Computed values

Mn2SSe (P3m1), (10-10) plane strained biaxially by +0.8%; PBEsol (remark: not the ground state); net spin moment: 2.5 μB per atom
Nb4AsP3 (C2); PET-OMAD-S (machine-learned potential) (remark: without LO-TO splitting); ω_max(Γ): 381 1/cm
GeSi7C8 (P3m1); PBE; mean atomic volume: 11 Å³ per atom
zinc-blende SiC, (001)-plane biaxial strain: +1.5%, cell clamped out of plane; MACE-MPA-0 (machine-learned potential); total energy per atom referenced to zero strain: 7.196 meV atom⁻¹; avg. in-plane stress (+ = tension): 7.097 GPa
SiO2 (P6222); PBEsol; ρ: 2.400 g/cm^3; mean nearest-neighbour distance: 1.617 Å; unit-cell edge length a: 5.086 Å; c lattice constant: 5.567 Å; minimum pair distance r_min around Si sites: 1.617 Å [observed: density = 2533 kg/m³ (β-quartz, high-temperature phase), a = 5.01, c = 5.47 Å (β-quartz)]
MnCoFe6 (Pmm2), at 8 gigapascals; PBE; mean atomic volume: 10 Å³ per atom
AgTe (Fm-3m); PBE; ρ: 7.806 g/cm^3; mean nearest-neighbour distance: 2.926 Å; unit-cell edge length a: 5.852 Å; minimum pair distance r_min around Ag sites: 2.926 Å [observed: AgTe (empressite, Pnma): density = 7.5 g/cm³ (given as specific gravity)]
TlIn3SbBi3 (Amm2), (001) plane strained biaxially by +1.5%; r2SCAN (remark: doubtful); density of electronic states g(E) within roughly 0.2 eV on either side of the Fermi level: 0.321 states/eV per atom
Ba2CaWO6 (I4/m), (110)-plane biaxial strain: -4.5%, cell clamped out of plane; LDA; electron effective mass m*: 0.74 m₀
NdNiAuSi3 (P-6m2); MACE-MPA-0 (machine-learned potential); mean atomic volume: 17 Å³ per atom
In2NTe (R-3m); r2SCAN; density of electronic states g(E) within roughly 0.2 eV on either side of the Fermi level: 0.361 states/eV per atom; average vF: 7.423 10⁵ m/s
Sr5In4Al (P4/mmm); SevenNet-l3i5 (machine-learned potential); ΔHf: -0.4 eV/atom
Zn7S2Se5 (R3m); Stillinger-Weber (force field); bulk modulus K: 74 GPa
InGa5Sc2N8 (P-42m); PBEsol; elastic stiffness coefficient c33: 228.7 GPa; elastic stiffness coefficient c44: 90.96 GPa; ν (Hill average): 0.322; longitudinal sound velocity vl (polycrystalline): 6.822 km/s; polycrystalline transverse sound velocity: 3.493 km/s; Debye temperature from elastic constants: 501.5 K
La2PbTiO6 (R-3); SevenNet-l3i5 (machine-learned potential); mean atomic volume: 15 Å³ per atom
M-YNbO4, +0.75% [001] uniaxial strain; PBEsol; mean atomic volume: 12 Å³ per atom [observed: unstrained YNbO4 (C2/c): volume = 12.22 Å³/atom (diffraction)]
GaAl3B2N6 (P3m1); HSE06@PBE; computed direct band gap: 4.689 eV
Au3Ge (Fm-3m), at 15 gigapascals; MACE-MPA-0 (machine-learned potential); elastic stiffness coefficient c11: 196.9 GPa; elastic stiffness coefficient c12: 204.9 GPa; elastic stiffness coefficient c44: 31.21 GPa
LaYGeI2 (R3m); PBE+D3(BJ); mean atomic volume: 34 Å³ per atom
CdZn7Te8 (R3m), (0001) plane strained biaxially by +1%; PBE; computed direct band gap: 0.800 eV
Ruddlesden-Popper Sr2ZrO4 (I4/mmm), at 4 GPa; PET-MAD-S 1.6 (machine-learned potential); mean atomic volume: 15 Å³ per atom
InAlN2 (Pmc21); LDA; ΔHf: -1.1 eV/atom
Ge3Si2C (P3m1); PBEsol; unit-cell edge length a: 3.715 Å; c lattice constant: 9.147 Å; ρ: 4.346 g/cm^3; mean nearest-neighbour distance: 2.166 Å; smallest first-neighbour distance of silicon: 1.891 Å; maximum first-shell Si–neighbour separation r_max: 2.407 Å
La2CoO4 (I4/mmm), (001) plane strained biaxially by -1%; SevenNet-l3i5 (machine-learned potential); mean atomic volume: 14 Å³ per atom [observed: unstrained La2CoO4 (Cmce): volume = 13.50 Å³/atom (diffraction)]
TaGe2 (I4/mmm); SevenNet-l3i5 (machine-learned potential) (remark: without LO-TO splitting); ω_max(Γ): 212 1/cm
PdNi2 (P-3m1), +2% [0001] uniaxial strain, lateral dimensions fixed; PBEsol; mean nearest-neighbour distance: 2.496 Å; smallest first-neighbour distance of palladium: 2.600 Å; maximum first-shell Pd–neighbour separation r_max: 2.647 Å
InF3 (Pm-3m); r2SCAN; unit-cell edge length a: 4.144 Å; ρ: 4.008 g/cm^3; mean nearest-neighbour distance: 2.072 Å; smallest first-neighbour distance of indium: 2.072 Å; maximum first-shell In–neighbour separation r_max: 2.072 Å [observed: InF3 (hexagonal, R-3c): density = 4.39 g/cm³ (298 K)]
CoNi4Cu5 (P-6m2), at 20 gigapascals; revPBE; density of electronic states g(E) within roughly 0.2 eV on either side of the Fermi level: 0.817 states/eV per atom; degree of spin polarisation around EF: -22.63 %; maximum local spin moment: 1.521 Bohr magnetons
Sr3SSe2 (P-6m2), lattice parameters set to Ca3SSe2 values; PBE; elastic stiffness coefficient c33: 136.8 GPa; elastic stiffness coefficient c44: 52.92 GPa
cubic CsPbCl3; MS2; mean atomic volume: 36 Å³ per atom [observed: volume = 35.22 Å³/atom (diffraction)]
VSnS4 (Cmmm), at 3 gigapascals; PBE; density of electronic states g(E) within roughly 0.2 eV on either side of the Fermi level: 0.336 states/eV per atom; degree of spin polarisation around EF: 65.09 %; maximum local spin moment: 1.078 Bohr magnetons
w-BN, +1.5% [0001] uniaxial strain; PBE; total energy per atom referenced to zero strain: 4.038 meV atom⁻¹; σ (uniaxial, tension positive): 14.15 GPa